Task: estimate the optB86b-vdW result for the (010) surface of TiGe2 (space group Immm) (8.8 Å film).
Answer: calculated bandgap energy 0.00 eV
In the lab, bulk TiGe2 (Fddd) shows a band gap of 0 eV (metallic, no gap).

Q: What does rev-vdW-DF2 give for AlScY2N4 (space group #8)?
A: The calculated bandgap energy is 0.61 eV.

Q: What does r²SCAN+D4 give for Al3Ag2NaO6 (space group #12)?
A: The calculated bandgap energy is 1.96 eV.

Q: What does DFT-LDA give for bismuth telluride chloride (space group #186)?
A: The calculated bandgap energy is 1.03 eV.
Experimentally, it has a band gap of 0.77 eV (an absorption edge that doping may raise slightly, at 5 K, by infrared transmission, on thin flakes).

Task: estimate the DFT (PBEsol) result for a two-dimensional structure of GeTiO3.
Answer: calculated bandgap energy 1.77 eV

Q: What does hybrid DFT (HSE06) give for β-trisilicon tetranitride (space group #176)?
A: The calculated bandgap energy is 5.78 eV.
Measurements on Si3N4 (amorphous) find a band gap of 5.0 eV (stoichiometric).

Task: estimate the DFT (r2SCAN) result for the (11-20) surface of L11 NiCu (space group R-3m) (6.2 Å film).
Answer: calculated bandgap energy 0.00 eV

Task: estimate the PBE+D3(BJ) result for the (010) surface of GaAl3As3Sb (space group Cm) (4.1 Å film).
Answer: calculated bandgap energy 1.68 eV

Q: What does DFT (PBEsol) give for the (110) face of SiGeC2 (space group #123) (t_film = 4.2 Å)?
A: The calculated bandgap energy is 0.00 eV.

Task: estimate the DFT (PBE) result for Cs3Rb3Cl3IBr2 (space group Cmm2).
Answer: calculated bandgap energy 4.41 eV

Q: What does DFT-LDA give for the (001) face of fcc titanium (t_film = 12.3 Å)?
A: The calculated bandgap energy is 0.00 eV.
As measured, bulk Ti (hexagonal) has a band gap of 0 eV (a metal, no gap).

Task: estimate the DFT-LDA result for TiGeSi (space group #43).
Answer: calculated bandgap energy 0.00 eV

Task: estimate the PBEsol+D3(BJ) result for the (11-20) face of AlGaN2 (space group #156) (t_film = 7.9 Å).
Answer: calculated bandgap energy 2.07 eV

Q: What does DFT (PBEsol) give for the (010) face of Zn2Cd2MgTe5 (space group #44) (t_film = 6.7 Å)?
A: The calculated bandgap energy is 1.48 eV.

Task: estimate the DFT (PBEsol) result for monoclinic nickel diphosphide (remark: doubtful: the k-points may have missed a band edge, or a crossing of bands).
Answer: calculated bandgap energy 0.26 eV
Measurements on it find an optical gap of 0.73 eV (300 K, direct).

Task: estimate the hybrid DFT (HSE06) result for the (010) face of indium(II) telluride (space group #12) (t_film = 8.9 Å).
Answer: calculated bandgap energy 1.05 eV
As measured, bulk InTe (I4/mcm) has a band gap of 0.22 eV (polycrystal, optical absorption).

Task: estimate the GW (G0W0@PBE) result for AuAgLi7N3 (space group #160).
Answer: calculated bandgap energy 0.68 eV

Q: What does DFT (PBE) give for the (001) face of Sn4Ni3 (space group #12) (t_film = 15.3 Å)?
A: The calculated bandgap energy is 0.00 eV.
Experimentally, bulk Sn4Ni3 (C2/m) has a band gap of 0 eV (metallic, no gap).

Q: What does PBE0 give for InAl5N6 (space group #12)?
A: The calculated bandgap energy is 5.47 eV.

Task: estimate the HSE06@PBE result for a two-dimensional structure of Bi3SbSeTe5 (space group #6) (thickness of 2 layers).
Answer: calculated bandgap energy 0.79 eV

Q: What does DFT (PBE) give for a two-dimensional structure of WTeSe (space group #6) (thickness of 2 layers)?
A: The calculated bandgap energy is 0.00 eV.

Q: What does r²SCAN+D3(BJ) give for paraguanajuatite (bismuth triselenide)?
A: The calculated bandgap energy is 0.62 eV.
Experiment gives it a band gap of 0.3 eV (quintuple-layer structure, ARPES).

Q: What does RPBE give for the (11-20) face of Ga2NP (space group #156) (t_film = 7.1 Å)?
A: The calculated bandgap energy is 1.13 eV.

Task: estimate the WC result for Pb2SSe (space group #59).
Answer: calculated bandgap energy 0.34 eV
Experiment gives PbS0.5Se0.5 (alloy, Fm-3m) a band gap of 0.33 eV (300 K).

Q: What does HSE06@PBE give for a two-dimensional structure of Ge2SSe (space group #11) (thickness of 3 layers)?
A: The calculated bandgap energy is 1.56 eV.
When bulk Ge2SSe (alloy, Pnma) is measured, the band gap is 1.28 eV (optical absorption).

Task: estimate the r²SCAN+rVV10 result for the (010) face of InAl3AsBi3 (space group #8) (t_film = 11.1 Å).
Answer: calculated bandgap energy 0.53 eV

Q: What does DFT-LDA give for TaNaS2O (space group #123)?
A: The calculated bandgap energy is 0.00 eV.

Task: estimate the DFT (PBE) result for the (10-10) face of MnCrSe2 (space group #164) (t_film = 6.6 Å) (remark: not the ground state).
Answer: calculated bandgap energy 0.00 eV

Q: What does HSE06@PBE give for Cd12Se9TeS2 (space group #8)?
A: The calculated bandgap energy is 1.39 eV.

Q: What does HSE06@PBE give for matlockite-type BaFI?
A: The calculated bandgap energy is 4.82 eV.

Q: What does hybrid DFT (HSE06) give for a two-dimensional structure of bismuth(III) telluride (space group #166) (1L)?
A: The calculated bandgap energy is 1.58 eV.
Measurements on Bi2Te3 (rhombohedral tetradymite, R-3m) find a band gap of 0.14 eV (film, 10 layers, 300 K, ARPES).

Q: What does RPBE give for the (010) face of TiZrN2 (space group #59) (t_film = 8.8 Å)?
A: The calculated bandgap energy is 0.00 eV.